{"compound": "CoFeCaSi2", "space_group": "I-4m2, No. 119", "method": "HSE06 hybrid DFT", "density of states within about 0.4 eV of the Fermi level [states/eV per atom]": 0.342, "energy of mixing from CaFe2Si2 and CaCo2Si2 in the I4/mmm structure [meV/atom]": 177.1}
{"compound": "VTa5", "space_group": "P4/mmm, No. 123", "method": "GGA-PBEsol", "density of states within about 0.4 eV of the Fermi level [states/eV per atom]": 1.381}
{"compound": "ordered Sc3Au2Al0.5In0.5", "space_group": "I4/mmm, No. 139", "method": "GGA-PBEsol", "density of states within about 0.4 eV of the Fermi level [states/eV per atom]": 0.760, "shear modulus (Hill average) [GPa]": 37.98, "Young's modulus (Hill average) [GPa]": 101.2, "elastic constant C11 [GPa]": 169.4, "elastic constant C12 [GPa]": 45.64, "elastic constant C13 [GPa]": 87.86}
{"compound": "Cu5Cd2O7", "space_group": "R3m, No. 160", "method": "DFT-LDA", "density of states within about 0.4 eV of the Fermi level [states/eV per atom]": 0.874}
{"compound": "ordered Ta0.5Nb2.5V2", "space_group": "Amm2, No. 38", "method": "r2SCAN meta-GGA", "density of states within about 0.4 eV of the Fermi level [states/eV per atom]": 1.440, "highest zone-centre vibration of the computed cell [cm⁻¹]": 239.5, "energy of mixing from Ta3V2 and Nb3V2 in the I4/mmm structure [meV/atom]": 4.502}
{"compound": "BiInY6O2", "space_group": "Fm-3m, No. 225", "method": "SCAN", "density of states within about 0.4 eV of the Fermi level [states/eV per atom]": 0.829}
{"compound": "YRh2Ga2", "space_group": "Fmmm", "method": "rSCAN", "density of states within about 0.4 eV of the Fermi level [states/eV per atom]": 0.452}
{"compound": "TaGa2", "space_group": "P4/mmm", "method": "AM05", "density of states within about 0.4 eV of the Fermi level [states/eV per atom]": 0.518}
{"compound": "Sn3NiSr", "space_group": "Fmm2, No. 42", "method": "AM05", "density of states within about 0.4 eV of the Fermi level [states/eV per atom]": 0.373}
{"compound": "Cr3Si-type AlMo3", "method": "DFT-LDA", "density of states within about 0.4 eV of the Fermi level [states/eV per atom]": 0.421}
{"compound": "PbSnZn2Sb4", "space_group": "I-4, No. 82", "method": "r2SCAN+rVV10", "density of states within about 0.4 eV of the Fermi level [states/eV per atom]": 0.096}
{"compound": "Ga4Mn", "space_group": "Im-3m, No. 229", "system": "biaxial ε∥ = +1%, (001) plane", "method": "HISS", "density of states within about 0.4 eV of the Fermi level [states/eV per atom]": 0.268, "largest spin moment on one atom [μB]": 3.406, "energy relative to the unstrained cell [meV/atom]": 1.006, "mean in-plane stress, positive in tension [GPa]": 1.060, "lab value": "Ga4Mn (Im-3m): ordered moment = 0.8 μB (for Mn, at 1.5 K, by neutron powder diffraction, on a polycrystal)"}
{"compound": "VHfCo2", "space_group": "P4/mmm, No. 123", "method": "rev-vdW-DF2", "density of states within about 0.4 eV of the Fermi level [states/eV per atom]": 1.096, "spin polarisation near the Fermi level [%]": 49.78, "largest spin moment on one atom [μB]": 1.125}
{"compound": "Ni2Fe2PdCr", "space_group": "Imm2, No. 44", "method": "r2SCAN meta-GGA", "remark": "not the ground state; doubtful: two programs disagree under PBEsol", "density of states within about 0.4 eV of the Fermi level [states/eV per atom]": 0.827, "spin polarisation near the Fermi level [%]": -13.82, "largest spin moment on one atom [μB]": 3.432, "energy of mixing from CrPdNi4 and CrPdFe4 in the F-43m structure [meV/atom]": -75.46}
{"compound": "Al3IrFe2", "space_group": "P4/mmm, No. 123", "method": "DFT-LDA", "density of states within about 0.4 eV of the Fermi level [states/eV per atom]": 0.803, "spin polarisation near the Fermi level [%]": -37.83, "largest spin moment on one atom [μB]": 0.537}
{"compound": "SnGaCo2Fe8", "space_group": "I4/mmm, No. 139", "method": "PBEsol+SOC", "density of states within about 0.4 eV of the Fermi level [states/eV per atom]": 0.903, "largest spin moment on one atom [μB]": 2.647, "largest orbital moment on one atom, in size [μB]": 0.086}